{"compound": "magnesite (MgCO3)", "space_group": "R-3c", "system": "+1.5% biaxial strain in the (0001) plane", "method": "GGA-PBEsol", "V/N [A^3/atom]": 9.5, "experiment": "unstrained MgCO3 (R-3c): volume 9.32 Å³/atom (diffraction)"}
{"compound": "ordered Ga0.5Al0.5P0.25Sb0.75", "space_group": "Pmm2", "method": "r²SCAN", "V/N [A^3/atom]": 26.7}
{"compound": "CuMgP", "space_group": "F-43m", "method": "r²SCAN", "V/N [A^3/atom]": 16.2}
{"compound": "SnTe", "space_group": "R-3m", "method": "r²SCAN+rVV10", "V/N [A^3/atom]": 33.6, "experiment": "SnTe (Fm-3m): volume 31.45 Å³/atom (diffraction)"}
{"compound": "ordered Ge0.8Sn0.2", "space_group": "C2/m", "method": "PET-OMat-S (machine-learned potential)", "V/N [A^3/atom]": 26.3}
{"compound": "ordered Mg0.4Cd0.6S0.6Te0.4", "space_group": "R3m", "system": "under uniaxial strain of +1.6% in the [11-20] direction", "method": "r²SCAN", "V/N [A^3/atom]": 28.3}
{"compound": "γ-TeO2", "space_group": "P212121", "method": "GGA-PBEsol", "V/N [A^3/atom]": 15.1, "experiment": "volume 15.23 Å³/atom (diffraction)"}
{"compound": "BaCsSbBr6", "space_group": "P312", "method": "MS-PBEl", "V/N [A^3/atom]": 50.4}
{"compound": "Ru3Nb2Al", "space_group": "P4/mmm", "method": "GGA-PBEsol", "V/N [A^3/atom]": 14.7}
{"compound": "LaSbO4", "space_group": "Cmmm", "method": "PET-OMAD-S (machine-learned potential)", "V/N [A^3/atom]": 15.1}
{"compound": "rock-salt TaO", "method": "GGA-PBEsol", "V/N [A^3/atom]": 11.0, "experiment": "volume 10.50 Å³/atom (diffraction)"}
{"compound": "NbSi2C3", "space_group": "I-4m2", "method": "AM05", "V/N [A^3/atom]": 11.6}
{"compound": "ordered Rb1.5K0.5Po", "space_group": "P-4m2", "method": "r²SCAN", "V/N [A^3/atom]": 53.9}
{"compound": "Hg3BeTeS3", "space_group": "R3m", "method": "mBEEF", "V/N [A^3/atom]": 25.0}
{"compound": "NiV", "space_group": "P2/m", "method": "vdW-DF3-opt1", "V/N [A^3/atom]": 11.5}
{"compound": "Ga2In4As3PSb2", "space_group": "P1", "method": "r²SCAN", "V/N [A^3/atom]": 28.0}
{"compound": "Mo3Se4Te2", "space_group": "P-3m1", "method": "LDA", "V/N [A^3/atom]": 21.0}
{"compound": "CdNa2STe", "space_group": "Cm", "method": "PET-OMat-S (machine-learned potential)", "V/N [A^3/atom]": 27.1}
{"compound": "MoAl3", "space_group": "P4/mmm", "method": "GGA-PBEsol", "V/N [A^3/atom]": 15.5, "experiment": "MoAl3 (Cm): volume 15.11 Å³/atom (diffraction)"}
{"compound": "TaNa3SeS3", "space_group": "Cm", "method": "HISS", "V/N [A^3/atom]": 29.2}
{"compound": "AlMn2B2 MAB phase", "method": "BEEF-vdW", "V/N [A^3/atom]": 9.1, "experiment": "volume 9.35 Å³/atom (diffraction)"}
{"compound": "MoNb4", "space_group": "P-1", "method": "r²SCAN", "V/N [A^3/atom]": 17.5}
{"compound": "MnTa3", "space_group": "Cmmm", "method": "AM05", "V/N [A^3/atom]": 15.9}
{"compound": "Zr2Sb", "space_group": "I4/mmm", "method": "r²SCAN", "V/N [A^3/atom]": 22.7}